Simulation summary

antifluorite Li2Te in Fm-3m
functional: PBEsol
highest zone-centre vibration of the computed cell: 399.1 cm⁻¹
Poisson's ratio (Hill average): 0.222
longitudinal speed of sound in a polycrystal: 3.868 km/s
transverse speed of sound in a polycrystal: 2.313 km/s
elastic Debye temperature: 270.6 K

Mg4Ag3Au in Im-3m
functional: EAM (force field)
highest zone-centre vibration of the computed cell: 268.9 cm⁻¹
energy of mixing from MgAg and MgAu in the Pm-3m structure: 3.042 meV/atom

Au
functional: PBEsol
highest zone-centre vibration of the computed cell: 150.2 cm⁻¹
Poisson's ratio (Hill average): 0.432
longitudinal speed of sound in a polycrystal: 3.301 km/s
transverse speed of sound in a polycrystal: 1.140 km/s
elastic Debye temperature: 150.1 K
expt.: Poisson's ratio 0.42 (hard drawn), longitudinal speed of sound 3240 m/s, or 3.24 km/s (293 K, hard drawn), transverse speed of sound 1200 m/s (293 K, hard drawn), Debye temperature 170 K (fcc, 298 K)

rock-salt NaF
functional: PBEsol
highest zone-centre vibration of the computed cell: 271.6 cm⁻¹

B2 AlNi
functional: PBEsol
highest zone-centre vibration of the computed cell: 360.4 cm⁻¹
Poisson's ratio (Hill average): 0.299
longitudinal speed of sound in a polycrystal: 6.808 km/s
transverse speed of sound in a polycrystal: 3.648 km/s
elastic Debye temperature: 533.8 K
expt.: Poisson's ratio 0.307

B1 KBr
functional: PBE
highest zone-centre vibration of the computed cell: 111.1 cm⁻¹
Poisson's ratio (Hill average): 0.267
longitudinal speed of sound in a polycrystal: 2.999 km/s
transverse speed of sound in a polycrystal: 1.691 km/s
elastic Debye temperature: 166.9 K
expt.: Poisson's ratio 0.3 (rocksalt), longitudinal speed of sound 3.08 km/s (at 298 K), transverse speed of sound 1.695 km/s (isotropic speed), Debye temperature 180 K (calorimetric)

ordered Na0.25Li0.75 in Fm-3m
functional: PET-OMAD-S (machine-learned potential)
highest zone-centre vibration of the computed cell: 268.9 cm⁻¹
energy of mixing from Li and Na in the Im-3m structure: 38.48 meV/atom

B2 RuAl in Pm-3m
functional: PBEsol
highest zone-centre vibration of the computed cell: 363.1 cm⁻¹
Poisson's ratio (Hill average): 0.278
longitudinal speed of sound in a polycrystal: 6.806 km/s
transverse speed of sound in a polycrystal: 3.772 km/s
elastic Debye temperature: 529.5 K
expt.: Poisson's ratio 0.28 (polycrystal, experimental column of Table 8)

L12 Pd3La in Pm-3m
functional: PBEsol
highest zone-centre vibration of the computed cell: 161.5 cm⁻¹
Poisson's ratio (Hill average): 0.321
longitudinal speed of sound in a polycrystal: 4.376 km/s
transverse speed of sound in a polycrystal: 2.249 km/s
elastic Debye temperature: 286.5 K

Sr4Cl7F in P-43m
functional: vdW-DF-C09
highest zone-centre vibration of the computed cell: 223.5 cm⁻¹

ordered AlAs0.5P0.5 in P-4m2
functional: PBEsol
highest zone-centre vibration of the computed cell: 412.8 cm⁻¹
energy of mixing from AlP and AlAs in the F-43m structure: 6.867 meV/atom

Ag
functional: PBEsol
highest zone-centre vibration of the computed cell: 175.7 cm⁻¹
Poisson's ratio (Hill average): 0.358
longitudinal speed of sound in a polycrystal: 3.964 km/s
transverse speed of sound in a polycrystal: 1.864 km/s
elastic Debye temperature: 244.8 K
expt.: Poisson's ratio 0.37 (fcc), longitudinal speed of sound 3700 m/s, or 3.7 km/s (298 K, approximate typical value), transverse speed of sound 1.59 km/s (from measured elastic properties), Debye temperature 215 K (fcc, 298 K)

zinc-blende AlAs in F-43m
functional: PBEsol
highest zone-centre vibration of the computed cell: 382.8 cm⁻¹

Sn2SbAs in P4/mmm
functional: PBEsol
highest zone-centre vibration of the computed cell: 153.8 cm⁻¹

ordered Al0.25In0.75P in P-43m
functional: PBEsol
highest zone-centre vibration of the computed cell: 393.3 cm⁻¹
energy of mixing from InP and AlP in the F-43m structure: 7.447 meV/atom

MgO
functional: PBEsol
highest zone-centre vibration of the computed cell: 535.2 cm⁻¹